Simulation summary

When Ti6AlSiC4 (P-6m2) (-1% strain applied along the [1-100] axis) is calculated with PET-OMat-S (machine-learned potential), the average volume per atom is 12.4 Å3/atom.
When CdCr2S4 thiospinel (+0.75% (001) biaxial strain) is calculated with PET-OMat-S (machine-learned potential) (remark: without LO-TO splitting), the highest-frequency Γ mode without LO–TO splitting is 367 cm^-1. When unstrained CdCr2S4 (cubic spinel, Fd-3m) is measured, the highest zone-centre phonon is 396 cm⁻¹ (single crystal, Raman scattering).